Simulation summary

DFT (LDA) gives trigonal lead germanate in P3, no. 143 (remark: doubtful) a formation energy per atom of -1.63 eV/atom.

DFT-HSE06 predicts that a substitutional gallium impurity at the boron site in tetragonal magnesium boron nitride in P4/mmm, no. 123 (substituted fraction x = 1/8) (remark: doubtful) has a computed width of the largest electronic gap close to EF of 1.016 eV.

DFT-r2SCAN predicts that a neutral Co vacancy (10-fold site) in ThCo9Si2 in I41/amd (24-atom cell) (remark: doubtful) has a M_tot per cell of 22.52 μB.

DFT-r2SCAN predicts that a substitutional cadmium impurity at the mercury site in tetragonal CuHg₂GaSe₄ in I4̄2m, no. 121 (substituted fraction x = 1/8) has an a-axis length of 5.831 Å, a c lattice constant of 11.97 Å, a mean dopant–neighbour distance over the 4 closest atoms of 2.647 Å and a relative change in volume per atom of -0.117 %.

PET-OMat-S (machine-learned potential) predicts that Hf4Ti2Si3Ge in Amm2 has a modulus of rigidity (Hill average) of 84.36 GPa, a modulus of elasticity (Hill average) of 211.5 GPa, a highest Gamma-point phonon wavenumber of the calculated cell of 416.9 cm-1, an energy relative to the composition-weighted average of Hf₂TiSi₂ and Hf₂TiGe₂ in their P4/mbm forms of 1.181 meV/atom, a Poisson's ratio from the Hill-averaged bulk and shear moduli of 0.254 and a polycrystalline P-wave velocity of 5.273 km/s.

DFT-HSE06 gives tetragonal Nb₃Se₁₂I in P4/mnc, no. 128 (remark: doubtful: the cell's symmetry or starting geometry may have kept it from a lower structure) a computed energy gap of 0.53 eV. In the lab, it shows a band gap of 0.2 eV (295 K, activated electrical transport).

r2SCAN+SOC predicts that a (010)-oriented monoclinic InGaP₂ surface in Cm, no. 8 (6.0 Å thick) has an ionization potential of 5.52 eV.

PBEsol+DMFT predicts that orthorhombic Mn₂Co₃Al in Cmmm, no. 65 has a long-time d-shell moment in the paramagnet (maximum over sites) of 3.152 μB and a max. instantaneous d moment of 3.397 μB.

r2SCAN+D3(BJ) gives a neutral vanadium antisite on the germanium site in trigonal V₆Ge₂P in P31m, no. 157 (27-atom simulation cell, with respect to the elemental phases) a formation enthalpy of 1.18 eV.

DFT-PBEsol predicts that a (112̄0)-oriented rhombohedral Mg₄SeTe₃ surface in R3m, no. 160 (8.9 Å thick) has an ionization potential of 5.93 eV.

DFT-HSE06 predicts that a slab cut parallel to the (110) plane of Ru₂Rh₂NiAl₅ (around 8 Å in thickness) has a computed energy gap of 0.00 eV.

DFT-PBEsol predicts that a (100)-oriented monoclinic La₃NiCu₃ surface in C2/m, no. 12 (10.0 Å thick) has a mean density of states in a window of roughly ±0.2 eV centred on EF of 0.950 states/eV per atom.